Simulation summary

| compound | symmetry | case | theory | result | measured |
|---|---|---|---|---|---|
| delta-HAlO2 | Pmn21, orthorhombic | biaxially strained by +3% in the (001) plane | DFT (PBEsol) | longest Al–neighbour distance in the first coordination sphere 2.016 Å; relative change in the (001) interplanar spacing -1.181 % | - |
| InAl2As2Sb | I-4m2, tetragonal | - | RPBE | m_h* (harmonic average over directions) 0.111 m0 | - |
| cubic AlAs | - | - | PBE+D3 | theoretical bandgap energy 1.49 eV | band gap 2.17 eV (298 K) |
| shandite-type Ni3Sn2S2 | - | - | PW91 | theoretical bandgap energy 0.00 eV | band gap 0 eV (metallic, no gap) |